We ran r2SCAN meta-GGA on Mn2SiO4 (Pnma) and found that its bulk modulus K is 130 GPa. Experimentally, Mn2SiO4 (Pnma) has a bulk modulus of 127.88 GPa (olivine, single crystal, 298 K, isothermal, Hill average of single-crystal constants, resonance).
We ran vdW-DF2, under hydrostatic pressure on orthorhombic FeOCl (Pmmn) and found that its bulk modulus K is 28 GPa. In experiments on FeOCl (Pmmn), the bulk modulus is 45 GPa (FeOCl type, 6 K, XRD equation of state).
We ran LAK on cubic NH4Cl (P-43m) and found that its bulk modulus K is 30 GPa. When NH4Cl (solid, Pm-3m) is measured, the bulk modulus is 17.8 GPa (298 K, adiabatic).
When hcp Hf (P63/mmc) is calculated with DFT-LDA, the bulk modulus K is 120 GPa. In the lab, it shows a bulk modulus of 109 GPa.
We ran PBEsol, Reuss's bound at 300 K, on the crystal relaxed again in that on terbium iron garnet (Tb3Fe5O12) and found that its bulk modulus K is 156 GPa.
We ran r²SCANh on sursassite Mn2Al3Si3O11(OH)3 and found that its bulk modulus K is 147 GPa.
When hcp Tc (P63/mmc) is calculated with vdW-DF3-opt2, the bulk modulus K is 313 GPa. As measured, it has a bulk modulus of 281 GPa (hcp, polycrystal, 298 K).
When fluorite-type BaF2 (on the r2SCAN structure) is calculated with RPA, the bulk modulus K is 61 GPa. When it is measured, the bulk modulus is 57.8 GPa (frankdicksonite, single crystal, 298 K, adiabatic).